First-principles data

## rhombohedral CdPbI4 (space group R-3m)
PBE+rVV10L results
cell volume per atom: 40 Å³ per atom

## sphalerite (zinc sulfide)
CHGNet 0.3.0 (machine-learned potential) results
remark: without LO-TO splitting
highest optical phonon frequency at Γ: 228 cm⁻¹
experimental value: highest zone-centre phonon 277.5 cm⁻¹ (16 K, Raman scattering)

## orthorhombic AuMnNa4O5 (space group Cmcm)
PBE+U results
formation energy: -1.6 eV atom⁻¹

## tetragonal copper gallium oxide (space group P4mm)
LDA results
cell volume per atom: 12 Å³ per atom
experimental value: CuGaO2 (R-3m): volume 11.32 Å³/atom (diffraction)

## trigonal InScYN3 (space group P3m1)
r2SCAN results
computed E_g: 1.6 eV

## orthorhombic W3Ge2Si4 (space group Fmm2)
MACE-MPA-0 (machine-learned potential) results
cell volume per atom: 14 Å³ per atom

## tetragonal SnLiS3 (space group P4mm)
r2SCAN results
density of states within about 0.2 eV of the Fermi energy: 0.356 states/eV per atom

## monoclinic NiPtHf2Si4 (space group Pm)
SevenNet-l3i5 (machine-learned potential) results
frequency of the lowest Γ-point optical mode (negative values denote imaginary frequencies): 84.83 cm⁻¹